DFT results

compound	space group	case	functional	result	experimental value
InGaS2	Pmn21	-2.4% uniaxial strain along [010]	r2SCAN	lattice parameter along the a axis 3.787 Å; cell parameter along the b axis 9.893 Å; cell parameter along the c axis 4.986 Å; ρ 4.421 g/cm³; average nearest-neighbor distance 2.411 Å; shortest S–neighbor distance in the first coordination shell 2.315 Å	-
anatase-type ZrO2	-	at 12 GPa	HSE06	lattice parameter along the a axis 3.947 Å; cell parameter along the c axis 10.38 Å; ρ 5.064 g/cm³; average nearest-neighbor distance 2.031 Å; shortest O–neighbor distance in the first coordination shell 2.031 Å; maximum distance from O to its first-shell neighbors 2.112 Å	ZrO2 (phase not stated) at ambient pressure: density 6.1 g/cm³ (structural zirconia ceramic)
ilmenite-type ZnSnO3	-	-	r2SCAN	lattice parameter along the a axis 5.299 Å; cell parameter along the c axis 14.06 Å; ρ 6.762 g/cm³; average nearest-neighbor distance 2.030 Å	a = 5.284, c = 14.091 Å (ilmenite, powder X-ray diffraction)
BiTe2	P-1	-	PBEsol	lattice parameter along the a axis 4.344 Å; cell parameter along the b axis 6.097 Å; cell parameter along the c axis 9.074 Å; ρ 7.460 g/cm³; average nearest-neighbor distance 2.895 Å; average Te nearest-neighbor distance 2.872 Å	-
InAl3P2Sb2	Cmm2, no. 35	-	r2SCAN	lattice parameter along the a axis 8.328 Å; cell parameter along the b axis 8.392 Å; cell parameter along the c axis 5.934 Å; ρ 4.014 g/cm³; average nearest-neighbor distance 2.502 Å	-
1T-TaSe2	-	-	r2SCAN+D3(BJ)	lattice parameter along the a axis 3.483 Å; cell parameter along the c axis 6.296 Å; ρ 8.507 g/cm³; average nearest-neighbor distance 2.590 Å; avg. distance from Se to its 3 NNs 2.590 Å	a = 3.477, c = 6.272 Å (1T), density 8.569 g/cm³ (1T)
hexagonal close-packed Lu	-	(11-20) in-plane biaxial strain of +2%	r2SCAN	lattice parameter along the a axis 3.548 Å; cell parameter along the c axis 5.560 Å; ρ 9.735 g/cm³; average nearest-neighbor distance 3.443 Å; shortest Lu–neighbor distance in the first coordination shell 3.443 Å; maximum distance from Lu to its first-shell neighbors 3.548 Å	unstrained Lu (hcp, P63/mmc): a = 3.5, c = 5.5 Å; unstrained Lu (α, hcp, P63/mmc): density 9.84 g/cm³ (293 K)
Ba3P2O2Se6	P-3m1, no. 164	-	r2SCAN	lattice parameter along the a axis 7.276 Å; cell parameter along the c axis 7.984 Å; ρ 4.445 g/cm³; average nearest-neighbor distance 2.138 Å; shortest O–neighbor distance in the first coordination shell 1.515 Å; maximum distance from O to its first-shell neighbors 1.515 Å	-
InGa3N4	Amm2	-	r2SCAN	lattice parameter along the a axis 3.269 Å; cell parameter along the b axis 6.558 Å; cell parameter along the c axis 9.292 Å; ρ 6.336 g/cm³; average nearest-neighbor distance 1.972 Å; shortest In–neighbor distance in the first coordination shell 2.094 Å	-
HfTiCN	R3m, no. 160	at 7.5 GPa	r2SCAN	lattice parameter along the a axis 3.118 Å; cell parameter along the c axis 15.22 Å; ρ 9.809 g/cm³; average nearest-neighbor distance 2.182 Å; mean distance between the hafnium site and the 6 closest atoms 2.236 Å	-
N	Immm, no. 71	at 3 GPa	r2SCAN+D3(BJ)	lattice parameter along the a axis 3.187 Å; cell parameter along the b axis 4.254 Å; ρ 1.571 g/cm³; average nearest-neighbor distance 1.106 Å; shortest N–neighbor distance in the first coordination shell 1.106 Å; maximum distance from N to its first-shell neighbors 1.106 Å	N2 (solid) at ambient pressure: density 1026 kg/m³ (21 K)
Zn2HfO4	C2/m, no. 12	(010) in-plane biaxial strain of +0.5%	HSE06	lattice parameter along the a axis 11.24 Å; cell parameter along the b axis 3.247 Å; cell parameter along the c axis 5.210 Å; ρ 6.815 g/cm³; average nearest-neighbor distance 1.955 Å; shortest Zn–neighbor distance in the first coordination shell 1.904 Å	-
kesterite Cu2ZnSnS4	-	uniaxial strain ε = -3% along [001]	r2SCAN	lattice parameter along the a axis 5.478 Å; cell parameter along the c axis 10.50 Å; ρ 4.633 g/cm³; average nearest-neighbor distance 2.318 Å; shortest Cu–neighbor distance in the first coordination shell 2.295 Å; maximum distance from Cu to its first-shell neighbors 2.298 Å	unstrained Cu2ZnSnS4 (I-4): a = 5.425, c = 10.867 Å (powder X-ray diffraction); unstrained Cu2ZnSnS4 (kesterite, I-4): density 4.56 g/cm³
MgCdZn3Se5	Imm2	-	r2SCAN	lattice parameter along the a axis 4.097 Å; cell parameter along the b axis 4.097 Å; cell parameter along the c axis 29.29 Å; ρ 4.917 g/cm³; average nearest-neighbor distance 2.493 Å	-
AlSeAt	C2/m, no. 12	-	r2SCAN+D3(BJ)	lattice parameter along the a axis 15.01 Å; cell parameter along the b axis 3.960 Å; cell parameter along the c axis 7.191 Å; ρ 5.173 g/cm³; average nearest-neighbor distance 2.488 Å; avg. distance from Se to its 3 NNs 2.456 Å	-
Ta2Pt	P4/nmm, no. 129	-	r2SCAN	lattice parameter along the a axis 3.358 Å; cell parameter along the c axis 9.124 Å; ρ 17.98 g/cm³; average nearest-neighbor distance 2.737 Å; avg. distance from Ta to its 14 NNs 3.022 Å	-